First-principles data

According to GGA-PBEsol, fluorite-type LaH2 has a single-crystal elastic constant C44 of 47.78 GPa, a Poisson's ratio (Hill) of 0.289, a polycrystalline longitudinal sound velocity of 4.552 km/s, a shear sound speed (polycrystalline) of 2.481 km/s and a θ_D^el of 337.3 K. Experimentally, it has a Debye temperature of 348 K (calorimetric, low-temperature heat capacity).

According to r²SCAN, HfVGe2 (space group P4/mmm, #123) (remark: not the ground state; doubtful) has a single-crystal elastic constant C44 of 18.35 GPa and a Poisson's ratio (Hill) of 0.343.

According to PET-OMAD-S (machine-learned potential), chalcopyrite AgAlS2 (space group I-42d, #122) has a single-crystal elastic constant C44 of 20.34 GPa, a highest phonon frequency at q = 0 for the cell used in the calculation of 432.3 1/cm, a Poisson's ratio (Hill) of 0.381, a polycrystalline longitudinal sound velocity of 4.905 km/s, a shear sound speed (polycrystalline) of 2.155 km/s and a θ_D^el of 263.8 K.

According to MACE-MPA-0 (machine-learned potential), ordered Cs0.5Rb0.5O3Br (space group R3m, #160) (remark: doubtful: it relaxed to a cell whose proportions differ from the given one's by over 8%) has a single-crystal elastic constant C44 of 9.09 GPa, a highest phonon frequency at q = 0 for the cell used in the calculation of 765.0 1/cm, an alloy formation enthalpy from the R3m parent compounds RbO3Br and CsO3Br of 2.516 meV atom⁻¹, a Poisson's ratio (Hill) of 0.269, a polycrystalline longitudinal sound velocity of 2.610 km/s and a shear sound speed (polycrystalline) of 1.468 km/s.

According to GGA-PBEsol, W has a single-crystal elastic constant C44 of 151.6 GPa, a Poisson's ratio (Hill) of 0.291, a polycrystalline longitudinal sound velocity of 5.253 km/s, a shear sound speed (polycrystalline) of 2.850 km/s and a θ_D^el of 377.9 K. In experiments on it, the C44 is 151 GPa (bcc, single crystal, 298 K), the Poisson's ratio is 0.28 (polycrystal, 295 K), the longitudinal speed of sound is 5.41 km/s (bulk (plate) velocity, drawn), the transverse speed of sound is 2.89 km/s (ultrasonic) and the Debye temperature is 383 K (calorimetric, limit T to 0 K).

According to PET-OMAD-S (machine-learned potential), BaS3 (space group P-421m) has a single-crystal elastic constant C44 of 26.42 GPa, a Poisson's ratio (Hill) of 0.253, a polycrystalline longitudinal sound velocity of 4.201 km/s, a shear sound speed (polycrystalline) of 2.417 km/s and a θ_D^el of 277.7 K.

According to PET-OMAD-S (machine-learned potential), WMo2 (space group I4/mmm, #139) has a single-crystal elastic constant C44 of 91.61 GPa, a Poisson's ratio (Hill) of 0.332, a polycrystalline longitudinal sound velocity of 5.518 km/s, a shear sound speed (polycrystalline) of 2.765 km/s and a θ_D^el of 370.8 K.

At the PET-OMAD-S (machine-learned potential) level, D022 TiAl3 (pressurized to 6 GPa) shows a single-crystal elastic constant C44 of 106.8 GPa, a Poisson's ratio (Hill) of 0.192, a polycrystalline longitudinal sound velocity of 8.326 km/s, a shear sound speed (polycrystalline) of 5.141 km/s and a θ_D^el of 687.7 K. In experiments on TiAl3 (I4/mmm) at ambient pressure, the Poisson's ratio is 0.18. In experiments on TiAl3 (tetragonal, I4/mmm) at ambient pressure, the C44 is 92 GPa (single crystal). In experiments on TiAl3 (I4/mmm) at ambient pressure, the Debye temperature is 681 K (single crystal, 295 K, from elastic constants, ultrasonic velocities).

According to PET-OMAD-S (machine-learned potential), TaSi3C4 (space group P3m1) has a single-crystal elastic constant C44 of 57.15 GPa, a Poisson's ratio (Hill) of 0.287, a polycrystalline longitudinal sound velocity of 7.723 km/s, a shear sound speed (polycrystalline) of 4.221 km/s and a θ_D^el of 624.6 K.

At the GGA-PBEsol level, rhombohedral NaN3 shows a single-crystal elastic constant C44 of -0.66 GPa.

According to SevenNet-l3i5 (machine-learned potential), ordered Hf0.5Zr0.25Ti0.25N (space group P4mm, #99) has a single-crystal elastic constant C44 of 98.48 GPa, a Poisson's ratio (Hill) of 0.296, a polycrystalline longitudinal sound velocity of 6.505 km/s, a shear sound speed (polycrystalline) of 3.503 km/s and a θ_D^el of 517.1 K.

At the PET-OMAD-S (machine-learned potential) level, TaP (space group I41md, #109) shows a single-crystal elastic constant C44 of 107.5 GPa, a highest phonon frequency at q = 0 for the cell used in the calculation of 404.8 1/cm, a Poisson's ratio (Hill) of 0.271, a polycrystalline longitudinal sound velocity of 5.528 km/s, a shear sound speed (polycrystalline) of 3.099 km/s and a θ_D^el of 412.2 K.